crystal & space group & case & observed & functional & incompressibility [GPa] \\
\hline
Ga$_2$AlPAs$_2$ & I-4m2 & - & - & PET-OMat-S (machine-learned potential) & 66 \\
Ti$_2$ZrC$_3$ & I4/mmm & - & - & PET-OMAD-S (machine-learned potential) & 236 \\
Sc$_3$Rh$_2$Au & P-3m1 & - & - & PBEsol & 138 \\
AlBP$_2$ & P3m1 & -0.5% biaxial strain in the (11-20) plane & - & PBEsol & 112 \\
CaCl$_2$ & Fm-3m & - & - & PET-OMAD-S+D3(BJ) (machine-learned potential) & 45 \\
Ba$_2$Mg$_4$Sb$_3$As & Cm & - & - & PBEsol & 41 \\
rock salt InTe & - & - & bulk modulus 69.7 GPa (6-coordinate) & PBE & 41 \\
ZnO & F-43m & at 5 GPa & ZnO (wurtzite, P63mc): bulk modulus 142.6 GPa (x-ray diffraction under pressure) & PBEsol & 169 \\
CsRbI2 & P4/mmm & - & - & PBEsol & 10 \\
Al4As3Sb & I-42m & - & - & PET-OMAD-S (machine-learned potential) & 62 \\
CsAu$_3$Te$_2$ & P-3m1 & - & - & PBEsol & 12 \\
SiSn & P-6m2 & +2.25% biaxial strain in the (0001) plane & - & PBEsol & 52 \\
bcc Ta & - & - & bulk modulus 200 GPa (298 K, isothermal) & PBEsol & 211 \\
WV$_2$Ru & Fm-3m & - & - & PBE & 249 \\
chalcopyrite LiGaTe2 & I-42d & at 0.5 GPa & - & PET-OMAD-S (machine-learned potential) & 31 \\
CuAu-ordered In$_{0.5}$Ga$_{0.5}$Sb & - & - & - & PET-OMAD-S (machine-learned potential) & 42 \\